First-principles data

Within GGA-PBEsol, Ti2MnPt2CuSn2 in P-4m2 is found to have a B0 of 145 GPa. cubic perovskite NbSrO3 was studied in CHGNet 0.3.0 (machine-learned potential), where its volume equals 13.7 Å3/atom. Experimentally, NbSrO3 (Pnma) has a volume of 13.07 Å³/atom (diffraction). Within r²SCAN, Ta2Mg2O7 in C2/m (under uniaxial strain of -0.5% in the [100] direction) is found to have a hole effective mass (harmonic mean over directions) of 1.575 m₀, a median optical transition energy of 9.228 eV, an elastic strain energy of 0.166 meV per atom and a uniaxial stress σ (positive in tension) of -0.782 GPa. Within r²SCAN, GaZnAgS3 in Cm ((001) plane strained biaxially by -1%) is found to have an effective mass of electrons of 0.19 m₀. SnHfSe2Te2 in Cm (in the unit cell of HfTiSe2Te2) was studied in r2SCAN+D3(BJ), where its average nearest-neighbor distance ⟨dNN⟩ equals 2.713 Å and its Sn-site bond length averaged over the 6 nearest neighbours equals 2.800 Å. Ba3SiSe in Imma was studied in SG4, where its elastic Debye temperature θD equals 137.6 K. NbCr3C4 in Pm-3m (-3% biaxial strain in the (001) plane, other dimensions held) was studied in SCAN+rVV10, where its magnetization M equals 0.77 μ_B/atom. Nb2Co3Al in P4/mmm was studied in TPSS (remark: doubtful: it includes the strain energy of another functional's geometry), where its enthalpy of formation equals -0.26 eV/atom.